DFT results

Formula; Symmetry; Theory; Volume [Å³/atom]; measured
double perovskite Br₆Cs₂NaSc; No. 225; DFT-HSE06; 35; -
H₃ISi; No. 14; r²SCAN+D4; 20; volume = 19.59 Å³/atom (diffraction)
CoH₂O₂; No. 12; r²SCAN+U; 8; -
Be₂O₈P₂Sr; No. 146; DFT-r2SCAN; 13; -
AuHg₂Pb₂Rb₃; No. 12; r²SCAN+rVV10; 35; -
CaLaFe2O6; R-3; r²SCAN+U; 11; CaLaFe2O6 (P-1): volume = 12.11 Å³/atom (diffraction)
AlLiO₂; No. 227; DFT-r2SCAN; 8; AlLiO2 (P41212): volume = 10.43 Å³/atom (345 K, diffraction)
BaRh₂Sb; No. 194; r²SCAN+rVV10; 24; -
H₃KMgO₃; No. 146; r²SCAN+rVV10; 10; -
GeO₂; No. 164; DFT-PBE; 14; GeO2 (P42/mnm): volume = 9.23 Å³/atom (diffraction)
As4O4Cl12; P-1; DFT-r2SCAN; 25; -
Ni₅PtTi₂; No. 40; DFT-r2SCAN; 12; -
Br₅NbOV; No. 1; r²SCAN+rVV10; 27; -
AcTh2PS4; I4/mcm; r²SCAN+rVV10; 24; -
ordered W₀.₅Mo₀.₅Si₂; No. 123; DFT-r2SCAN; 13; -
BaPtIn2; Cmcm; DFT-r2SCAN; 27; -